Simulation summary

- monoclinic copper germanium sulfide: r²SCANh E<sub>form</sub> -0.4 eV/atom [experimental value: formation enthalpy = -213.7 kJ/mol (298 K, EMF)]
- grossite calcium dialuminate: DFT (PBE) calculated minimum direct band gap 4.01 eV
- triclinic CuWO4 (space group P-1): DFT (PBEsol) bulk modulus B 104 GPa [experimental value: bulk modulus = 139 GPa (triclinic cuproscheelite, high-pressure powder x-ray diffraction)]
- B1 barium sulfide: revPBE (remark: of the electrons alone, at long wavelengths) refractive index (RI) 2.14, Δn 0.000 [experimental value: refractive index = 2.16 (at 590 nm)]
- rhombohedral boron carbide: r²SCANh calculated VBM–CBM gap 2.4 eV [experimental value: band gap = 2.09 eV (optical measurements)]
- orthorhombic PdSe2 (space group Pbca): DFT (PBE) cell length a 5.777 Å, cell length b 5.932 Å, unit-cell edge length c 8.709 Å [experimental value: a = 5.741, b = 5.866, c = 7.691 Å (powder, on the paper's own axes)]
- 1T-SnSe2 (space group P-3m1): RPBE (remark: it relaxed far from the starting structure) E<sub>form</sub> -0.3 eV/atom [experimental value: formation enthalpy = -125 kJ/mol, or -0.432 eV/atom (298 K)]
- orthorhombic BaSm<sub>2</sub>ZnO<sub>5</sub> (space group Pnma): DFT (PBEsol) low-frequency dielectric constant 24 [experimental value: static permittivity = 19.5 (ceramic, at microwave frequency)]